At the PBEsol level, Zn$_3$SeTe$_2$ (space group I$\bar{4}$m2) shows a bulk modulus B of 55 GPa.
According to r2SCAN+rVV10, SnMoS4 (space group P-3m1) has a computed bandgap energy of 0.0 eV.
According to PBE, zirconium titanium nitride (ZrTiN$_2$) (space group R$\bar{3}$m) (under biaxial strain of -3.6% in the (0001) plane, other dimensions fixed) has an electronic density of states near the Fermi level (within about 0.2 eV) of 0.360 states/eV per atom, an E$_{strain}$ of 55.98 meV/atom and an avg. in-plane stress (+ = tension) of -24.51 GPa.
According to PBEsol, strontium aluminum zirconium oxide (SrAl$_2$ZrO$_6$) (space group R32) has a cell volume per atom of 10 Å³ per atom.
According to PET-MAD-S 1.6 (machine-learned potential), Ti$_4$AlC$_2$Sb (space group P$\bar{6}$m2) has a polycrystalline shear modulus in the Voigt-Reuss-Hill approximation of 94.75 GPa, an E$_{VRH}$ of 231.4 GPa, a c$_{11}$ of 261.0 GPa, a c$_{12}$ of 80.17 GPa, a c$_{13}$ of 69.23 GPa and a c$_{33}$ of 284.7 GPa.
According to LDA, W$_3$MoS$_2$Se$_6$ (space group P3m1) (under biaxial strain of +1.6% in the (0001) plane, other dimensions fixed) (remark: doubtful: the gap is so narrow that the bands may be inverted) has a conduction-band effective mass of 0.69 m_0.
According to PBE+U, potassium gadolinium fluoride (K$_3$GdF$_6$) (space group P2$_1$/c) has a unit-cell edge length a of 6.446 Å, a lattice constant b of 6.689 Å, a cell parameter along the c axis of 11.17 Å and a conventional unit-cell parameter β of 124.3 °. In the lab, K3GdF6 (P21/c) shows a = 6.376, b = 6.592 Å (single crystal, single-crystal X-ray diffraction, on the paper's own axes).
According to PBE, beta-NiAl (at 8 gigapascals) has an electronic density of states near the Fermi level (within about 0.2 eV) of 0.406 states/eV per atom, an average band velocity magnitude at E$_F$ of 7.447 10⁵ m/s, a Drude ħω_p (rms average over x, y and z) of 7.394 eV and an orientation-averaged ρλ product of 7.068 10⁻¹⁶ Ω m².